Computed values

| crystal | space group | functional | remark | volume per atom [Å^3/atom] | experimental value |
|---|---|---|---|---|---|
| Hf4Ti2PdSb | Pm, monoclinic | r²SCAN | - | 19 | - |
| AlB2 | P6/mmm, hexagonal | vdW-DF3-opt2 | - | 9 | - |
| PuBi | Fm-3m | r²SCAN | not the ground state | 34 | - |
| LiRhS2 | P-3m1, trigonal | PET-OMat-S (machine-learned potential) | - | 16 | - |
| BaCa2Mg2In2 | R-3m | r²SCAN | - | 33 | - |
| Ba2SrCaP2O | Immm, orthorhombic | GGA-PBEsol | - | 26 | - |
| trirutile Ta2VO6 | - | PET-OMat-S (machine-learned potential) | not the ground state | 12 | volume 11.05 Å³/atom (diffraction) |
| HgPb2Br4 | C2/m, monoclinic | r²SCAN | - | 39 | - |